Calculations on Cs2FeCl4 (cesium iron chloride) (I4/mmm) with r2SCAN+U+rVV10 yield a calculated Eg^dir of 3.43 eV.

Calculations on C4H16B2N2 (P-1) with r2SCAN+rVV10 yield a single-crystal elastic constant C45 of 1.5 GPa, a single-crystal elastic constant C46 of 0.0 GPa and a single-crystal elastic constant C56 of -0.2 GPa.

Calculations on intermetallic Sr2MgRh3Zn4 (P-4m2) with r2SCAN yield an enthalpy of formation of -0.35 eV per atom.

Calculations on intermetallic Sc3PtGa3 (C2/m) with r2SCAN yield a real part of the dielectric function at 633 nm of -2.4 and an ε″(633 nm) of 15.

With r2SCAN+rVV10, we obtain for Nb2NiS2Se4 (C2/m) a mean atoms-in-molecules (AIM) basin volume for Ni of 13.2 Å³, a mean atoms-in-molecules (AIM) basin volume for Nb of 12.5 Å³, a mean atoms-in-molecules (AIM) basin volume for Se of 25.6 Å³ and a mean atoms-in-molecules (AIM) basin volume for S of 24.4 Å³.

With r2SCAN+rVV10, we obtain for C6H12CoN8O8 (P-1) a bulk modulus B0 of 21 GPa.

Calculations on Na4CrIr3S8 (sodium chromium iridium sulfide) (R-3m) with r2SCAN yield a cell volume per atom of 17.8 Å3/atom.

Calculations on Li4Hg (I4/m) with r2SCAN yield a real part of the dielectric function at 633 nm of -14 and an ε″(633 nm) of 5.0.

Calculations on Cr2N (chromium nitride) (Pbcn) with r2SCAN yield a mean Bader charge on chromium atoms of 0.83 e and a mean Bader charge on nitrogen atoms of -1.65 e.

With r2SCAN+rVV10, we obtain for Y2Sb (I4/mmm) a maximum ρλ over the transport axes of 29.6 ×10⁻¹⁶ Ω m² and a current spin polarisation P of 29 %.

With r2SCAN, we obtain for ZrReSi (P-62m) a calculated Eg (with SOC) of 0.00 eV.

With r2SCAN+U, we obtain for Ra2ScNpO6 (radium scandium neptunium oxide) (Fm-3m) a cell volume per atom of 15.8 Å3/atom.

Calculations on Ir-193 Moessbauer spectrometry of intermetallic Mg4IrPd3 (P4/mmm) with r2SCAN yield an iridium isomer shift referenced to metallic iridium of -0.33 mm/s.

With r2SCAN shifted to the HSE06 gap + spin-orbit coupling, we obtain for CsKNa2I4 (cesium potassium sodium iodide) (P2/m) a static refractive index n(0) of 1.78, an ε∞ of 3.18, a RI at 589 nm of 1.83, a birefringence Δn at long wavelengths of 0.012, an optical anisotropy Δn (589 nm) of 0.013 and a constringence of 24.

Calculations on Ba2GeSb2 (C2/m) with r2SCAN+rVV10 yield a barium 5d density of states at the Fermi energy per eV per barium atom of 0.010, a germanium 4s density of states at the Fermi energy per eV per germanium atom of 0.005, a germanium 4p density of states at the Fermi energy per eV per germanium atom of 0.009, an antimony 5s density of states at the Fermi energy per eV per antimony atom of 0.001 and an antimony 5p density of states at the Fermi energy per eV per antimony atom of 0.029.

With r2SCAN, we obtain for intermetallic Ti3NbMn (C2/m) a single-crystal elastic constant C44 of 44.9 GPa, a single-crystal elastic constant C55 of 52.1 GPa, a single-crystal elastic constant C66 of 35.5 GPa, a single-crystal elastic constant C15 of 0.3 GPa, a single-crystal elastic constant C25 of -0.4 GPa and a single-crystal elastic constant C35 of 7.3 GPa.

Calculations on AuOSY (P2221) with r2SCAN yield a mean Bader charge on yttrium atoms of 2.17 e, a mean Bader charge on gold atoms of 0.04 e, a mean Bader charge on oxygen atoms of -1.43 e and a mean Bader charge on sulfur atoms of -0.77 e.

With r2SCAN, we obtain for intermetallic BaIrIn (P21/c) a CIELAB lightness L* of 72, an a* of 1, a CIE b* of 3 and a CIELAB chroma of 3.

Calculations on MgTiPd6 (P4/mmm) with r2SCAN yield a titanium 3d density of states at the Fermi energy per eV per titanium atom of 0.95 and a palladium 4d density of states at the Fermi energy per eV per palladium atom of 0.67.

Calculations on Ba2Zn2GeSi (P-6m2) with r2SCAN yield an absorption cross section per unit volume of a small sphere in water from 400 to 700 nm of 14 μm²/μm³ and an absorption cross section per unit volume of a small sphere in water from 700 to 1350 nm of 4.3 μm²/μm³.

With HSE06, we obtain for TlIn2PaCl8 (thallium indium protactinium chloride) (P2/m) a calculated band-gap energy of 1.82 eV.

Calculations on CaEuFeNbO6 (F-43m) with r2SCAN+U yield an absorptance averaged over the solar spectrum in the opaque limit of 85 %, a visible light transmittance of a 10 nm film of 87 % and a mean ε2 over 800–2500 nm (interband only, no Drude term) of 3.7.

Calculations on Pd4Au5Zn2 (P2/m) with r2SCAN yield a mean atoms-in-molecules (AIM) basin volume for Pd of 15.7 Å³, a mean atoms-in-molecules (AIM) basin volume for Au of 18.4 Å³ and a mean atoms-in-molecules (AIM) basin volume for Zn of 10.8 Å³.

Calculations on BaIn2Bi (Cmcm) with r2SCAN+rVV10 yield a mean ε2 over 800–2500 nm (interband only, no Drude term) of 20.

Calculations on intermetallic Ag7Al2 (P-3m1) with r2SCAN yield an Ag–Ag nearest-neighbor distance of 2.74 Å and a shortest Ag–Al bond length of 2.74 Å.

With r2SCAN, we obtain for AsCo4P3 (Pm) a magnetic polarization J of 0.15 T and a spin polarization ratio at the Fermi level of 50 %.

With r2SCAN, we obtain for B2CsF8 (C2/m) a mean Bader charge on cesium atoms of 0.97 e, a mean Bader charge on boron atoms of 2.52 e and a mean Bader charge on fluorine atoms of -0.75 e.

When MgScAlO4 (rhombohedral YbFe2O4-type layered, R-3m) is measured, the bulk modulus is 143 GPa (300 K, high-pressure synchrotron powder XRD). With r2SCAN, we obtain for MgScAlO4 (magnesium scandium aluminum oxide) (Imma) a bulk modulus B0 of 187 GPa.

Calculations on Mg3Cu2Zn2P4 (magnesium copper zinc phosphide) (P-3m1) with r2SCAN yield a bulk-to-shear modulus ratio of 2.50, a longitudinal sound velocity of 5.62 km/s, a transverse wave speed cT of 2.87 km/s, a Debye sound velocity vD of 3.22 km/s, a TD of 378 K and a minimum lattice contribution to the thermal conductivity of 0.98 W/(m K).

Calculations on intermetallic Cr4Mn (C2/m) with r2SCAN yield a Vzz(Mn) of -1.01 ×10²¹ V/m², an electric field gradient asymmetry η at the manganese nucleus of 0.09, a Mn quadrupolar coupling magnitude of 8.03 MHz and a highest-frequency Mn NQR line of 2.40 MHz.

Calculations on Mg2AuSn (P4/mmm) with r2SCAN (remark: metallic, and in good metals electrons carry most of the heat) yield an electronic thermal conductivity from the Wiedemann–Franz law at 300 K of 82 W/(m K), a bulk-to-shear modulus ratio of 4.43, a longitudinal sound velocity of 3.30 km/s, a transverse wave speed cT of 1.38 km/s, a Debye sound velocity vD of 1.56 km/s, a TD of 169 K and a minimum lattice contribution to the thermal conductivity of 0.45 W/(m K).

With r2SCAN, we obtain for intermetallic PdAu3Ga3 (C2/m) a Pd 4d PDOS per atom integrated over occupied states of 9.3, a centre of gravity of the occupied Pd 4d states with respect to the Fermi energy of -3.63 eV, an Au 5d PDOS per atom integrated over occupied states of 9.6, a centre of gravity of the occupied Au 5d states with respect to the Fermi energy of -5.10 eV, a Ga 4s PDOS per atom integrated over occupied states of 1.3 and a centre of gravity of the occupied Ga 4s states with respect to the Fermi energy of -6.49 eV.